Crystal  Symmetry  System  Method  Remark  Result  lab value
Na4Mg2SeS3  Fmm2  -  MACE-MPA-0 (machine-learned potential)  -  G_H 13.65 GPa; VRH-averaged elastic modulus E 35.18 GPa; highest zone-center phonon frequency of the computed cell 298.9 cm-1; mixing enthalpy with respect to P-4m2 Na2MgSe2 and P-4m2 Na2MgS2 1.898 meV per atom; isotropic Poisson ratio (VRH) 0.288; speed of sound (longitudinal, polycrystalline) 4.817 km s⁻¹  -
(001)-oriented Na2Be2O3 surface  P21/c  12.3 Å thick layer  MACE-MPA-0+D3(BJ) (machine-learned potential)  -  specific surface energy 1.06 J/m^2  -
(0001)-oriented alpha-quartz SiO2 surface  P3221  12.7 Å thick layer  r²SCAN  -  specific surface energy 2.57 J/m^2  SiO2 (quartz, P3121): mean surface energy 0.78 J/m² (powder)
Sc2Bi2As3I3  C2/m  two-dimensional (2D) nanosheet, 2-layer slab  LDA  -  work function φ 5.25 eV  -
W3Ge2Si4  C2/m  -  PET-MAD-S 1.6 (machine-learned potential)  without LO-TO splitting  top zone-centre optical mode 410 cm-1  -
SrFI  -  sheet  PBE0@PBE  -  ionization potential 7.78 eV  -
(111)-oriented antifluorite Na2S surface  -  3.8 Å thick layer  PBE  doubtful: it includes the strain energy of another functional's geometry  specific surface energy 0.25 J/m^2  -
TiIrSi2  Pmn21  -  r²SCAN  doubtful: it includes the strain energy of another functional's geometry  ΔH_f -0.61 eV/atom  -
TiNbO4  P-421m  neutral Ti vacancy, 24-atom cell, from the pure elements  MACE-MPA-0 (machine-learned potential)  -  defect formation enthalpy ΔH_f 3.71 eV  -
Al4N3P  P3m1  -  LDA  -  atomic volume 12.2 A^3/atom  -
(001)-oriented KNaTe surface  Pnma  18.5 Å thick layer  HSE06@PBE  -  CBM depth below vacuum 1.47 eV  -
4H-CdI2  -  two-dimensional (2D) nanosheet, 3-layer slab  LDA  -  ionization potential 6.37 eV  -
(0001)-oriented beta-Sn3N4 surface  P63/m  6.9 Å thick layer  PBE  -  ionization potential 5.80 eV  Sn3N4 (Fd-3m): ionisation energy 5.9 eV (film)
(10-11)-oriented AlB2-type ScB2 surface  -  10.7 Å thick layer  PBEsol  -  theoretical band gap 0.00 eV  bulk ScB2 (P6/mmm): band gap 0 eV (a metal, no gap)
Fe3Co2Pd  Cmmm  (100) surface, 4.0 Å film  PBE  -  specific surface energy 1.90 J/m^2  -
NbSSe  -  point defect Te_Se in a sheet, 1 out of 12  PBEsol  -  lattice parameter along the a axis 3.363 Å; z_max − z_min of the atomic positions 3.553 Å; average nearest-neighbor distance at the 3-coordinate dopant site 2.789 Å; relative variation of the area per atom 0.330 %  -
(11-20)-oriented InGaPSb surface  R3m  8.6 Å thick layer  PBE  -  CBM depth below vacuum 3.94 eV  -
ZrMo2N3  Cmc21  -  rSCAN  -  electronic density of states near the Fermi level (within about 0.4 eV) 0.287 states/eV per atom  -
GeIn2Te4  R-3m  sheet, 1 layer  rev-vdW-DF2  -  theoretical band gap 0.00 eV  -
WO3  Pm-3m  neutral O vacancy, 32-atom cell  LAK  doubtful: the moment doesn't fit the electron count, so bands are partly filled on this k-mesh  cell spin magnetic moment 0.666 Bohr magnetons; maximum local spin moment 0.173 Bohr magnetons  -
2H-SnS2  -  two-dimensional (2D) nanosheet, 2-layer slab  PBE+D3(BJ)  -  CBM depth below vacuum 5.20 eV  SnS2 (P-3m1): electron affinity 4.16 eV (single crystal, 300 K, slight surface contamination, possible band bending, XPS and IPES)
Sn2S3Se  Cm  neutral S-on-Se antisite (site 2 of 2), 24-atom cell, from the pure elements  r²SCAN+rVV10  doubtful: it includes the strain energy of another functional's geometry  defect formation enthalpy ΔH_f -0.25 eV  -
HfSnO4  I41/amd  -  MACE-MPA-0 (machine-learned potential)  -  atomic volume 13.4 A^3/atom  -
PbCdSSe  R3m  neutral S vacancy, 28-atom cell, from the pure elements  LDA  doubtful: it includes the strain energy of another functional's geometry  defect formation enthalpy ΔH_f 2.66 eV  -